{"formula": "hexagonal close-packed Re", "case": "(0001) biaxial strain, ε = -1.2%", "xc": "PBEsol", "unit-cell parameter a [Å]": 2.718, "c lattice constant [Å]": 4.475, "crystallographic density Dx [g/cm^3]": 21.61, "mean nearest-neighbour (NN) spacing [Å]": 2.718, "shortest Re–neighbor distance in the first coordination shell [Å]": 2.718, "distance from Re to its farthest first-shell neighbor [Å]": 2.733, "experiment": "unstrained Re (hcp, P63/mmc): a = 2.76, c = 4.46 Å (298 K), density 21.02 g/cm³ (293 K)"}
{"formula": "NaTlO2", "sg": "R-3m, no. 166", "case": "(0001) biaxial strain, ε = -2%", "xc": "PBEsol", "unit-cell parameter a [Å]": 3.300, "c lattice constant [Å]": 16.74, "crystallographic density Dx [g/cm^3]": 8.184, "mean nearest-neighbour (NN) spacing [Å]": 2.327, "shortest Na–neighbor distance in the first coordination shell [Å]": 2.436, "distance from Na to its farthest first-shell neighbor [Å]": 2.436, "experiment": "unstrained NaTlO2 (R-3m): a = 3.35, c = 16.5 Å (powder, diffraction)"}